We ran HSE06+D3 on C10H15N3O8 (space group P1) and found that its atomic volume is 8.5 Å3/atom. Measurements on it find a volume of 8.78 Å³/atom (291 K, diffraction).

When W3Pt2Ni (space group P4/mmm) is calculated with PET-OMat-S (machine-learned potential), the atomic volume is 14.9 Å3/atom.

When AuSnAs (space group C2) is calculated with r2SCAN meta-GGA, the atomic volume is 25.2 Å3/atom.

We ran HSE06+D3(BJ) on VS3 (space group P-1) and found that its atomic volume is 16.7 Å3/atom.